{"formula": "IrRhCoCu", "sg": "P3m1, trigonal", "case": "↑↑↓↓ spin order", "xc": "r²SCAN", "magnetic moment [μB per atom]": 0.00}
{"formula": "MgV2O5", "sg": "Cmcm, orthorhombic", "xc": "LAK", "magnetic moment [μB per atom]": 0.25}
{"formula": "TiMoVO6", "sg": "P-31c, trigonal", "case": "in the TiMoTaO6 lattice", "xc": "TASK", "magnetic moment [μB per atom]": 0.33}
{"formula": "MnNi5Al", "sg": "P4/mmm, tetragonal", "xc": "LDA", "remark": "not the ground state", "magnetic moment [μB per atom]": 0.00}
{"formula": "MnPt3", "sg": "P4/mmm, tetragonal", "xc": "AM05", "magnetic moment [μB per atom]": 0.00, "experiment": "MnPt3 (Pm-3m): net moment = 1.01 μB/atom (give or take 0.08, on a bulk sample)"}
{"formula": "Fe2P2O7", "sg": "C2/m, monoclinic", "xc": "HSE06", "magnetic moment [μB per atom]": 0.73}
{"formula": "half-Heusler TbPtBi", "case": "in the TbPtSb lattice", "xc": "PBEsol+U+SOC", "magnetic moment [μB per atom]": 1.98}
{"formula": "MnCo5", "sg": "Cmmm, orthorhombic", "xc": "r²SCAN", "magnetic moment [μB per atom]": 1.99}
{"formula": "Mn2Rh3Ge", "sg": "P-3m1, trigonal", "case": "P = 6 GPa", "xc": "r2SCAN+rVV10", "magnetic moment [μB per atom]": 1.51}
{"formula": "Ti2RuNi2Ag5", "sg": "P4/mmm, tetragonal", "xc": "r²SCAN", "magnetic moment [μB per atom]": 0.44}
{"formula": "PuRh2Si2", "sg": "I4/mmm, tetragonal", "case": "under biaxial strain of +1% in the (100) plane", "xc": "r²SCAN", "remark": "not the ground state", "magnetic moment [μB per atom]": 1.09}
{"formula": "Pb2ZnReO6", "sg": "I4/m, tetragonal", "xc": "PBEsol", "magnetic moment [μB per atom]": 0.05}